Task: estimate the GGA-PBEsol result for cubic iron monoaluminide (space group #221).
Answer: electronic DOS in a window of about ±0.4 eV centered on the Fermi energy 1.161 states/eV per atom, spin polarisation in the vicinity of the Fermi level -57.83 % and largest local magnetic moment (spin contribution) 0.706 μ_B
In the lab, it shows an ordered moment of 0 μB (for Fe).

Task: estimate the r2SCAN+rVV10 result for a nanosheet of monoclinic Mo2SeTe3 (space group #8) (2-layer-thick film).
Answer: computed band gap 0.98 eV

Q: What does HSE06 give for a neutral gold-on-tin antisite defect (Au_Sn) in trigonal Zr6AuSn2 (space group #157) (27-atom simulation cell)?
A: The electronic DOS in a window of about ±0.4 eV centered on the Fermi energy is 0.792 states/eV per atom.

Task: estimate the HSE06 result for a neutral vanadium-on-platinum antisite defect (site 5 of 5) in tetragonal VMoPt14 (space group #123) (32-atom simulation cell).
Answer: electronic DOS in a window of about ±0.4 eV centered on the Fermi energy 0.602 states/eV per atom, spin polarisation in the vicinity of the Fermi level 4.59 %, total spin magnetic moment of the cell 5.212 μ_B and largest local magnetic moment (spin contribution) 1.897 μ_B

Task: estimate the GGA-PBEsol result for Sc substituting for Ti in ZrTiPd2Cu2Al2 (space group P-4m2) (1 in 4).
Answer: substitutional energy -0.46 eV

Q: What does r²SCAN give for CdZn2Te3 (space group Imm2)?
A: The ΔEf is -0.56 eV atom⁻¹.

Q: What does HSE06+D3(BJ) give for a nanosheet of tetragonal Ta3Te2 (space group #139) (layer count 1) (remark: doubtful: it includes the strain energy of another functional's geometry)?
A: The ΔEf is -0.14 eV atom⁻¹.

Q: What does GGA-PBEsol give for tetragonal Y5AsSb4(100) surface (space group #139) (6.4 Å slab)?
A: The surface energy is 1.26 J m-2.

Q: What does HSE06 give for the (10-10) surface of TiNi2 (space group P63/mmc) (4.1 Å film) (remark: doubtful: it includes the strain energy of another functional's geometry)?
A: The surface energy is 2.18 J m-2.

Task: estimate the r²SCAN result for a neutral Ca interstitial in Ca2ZnSn (space group P4/mmm) (32-atom cell).
Answer: electronic DOS in a window of about ±0.4 eV centered on the Fermi energy 0.437 states/eV per atom

Q: What does r²SCAN give for a neutral germanium monovacancy (V_Ge) in orthorhombic TiSiGe (space group #43) (36-atom simulation cell)?
A: The mean outward NN displacement Δr around the defect is -0.044 Å and the maximum change in position of a host atom is 0.148 Å.

Q: What does LDA give for a neutral selenium-on-tin antisite defect (Se_Sn) in trigonal Pb2SnSeTe2 (space group #156) (24-atom simulation cell) (remark: doubtful: the moment doesn't fit the electron count, so bands are partly filled on this k-mesh)?
A: The total spin magnetic moment of the cell is 1.231 μ_B and the largest local magnetic moment (spin contribution) is 0.436 μ_B.

Q: What does GGA-PBEsol give for hexagonal Ag3Cu(11-20) surface (space group #187) (4.2 Å slab)?
A: The surface energy is 1.23 J m-2.

Task: estimate the TM result for tetragonal TiMo5N6 (space group #139).
Answer: electronic DOS in a window of about ±0.4 eV centered on the Fermi energy 0.341 states/eV per atom

Q: What does SOGGA11 give for a neutral native cadmium interstitial (Cd_i) in triclinic H8CdCuO4Cl4 (space group #2) (36-atom simulation cell)?
A: The total spin magnetic moment of the cell is 0.000 μ_B and the largest local magnetic moment (spin contribution) is 0.000 μ_B.

Q: What does HSEsol give for a neutral Ti vacancy (site 1 of 2) in TiTaC (space group R3m) (24-atom cell)?
A: The electronic DOS in a window of about ±0.4 eV centered on the Fermi energy is 0.372 states/eV per atom.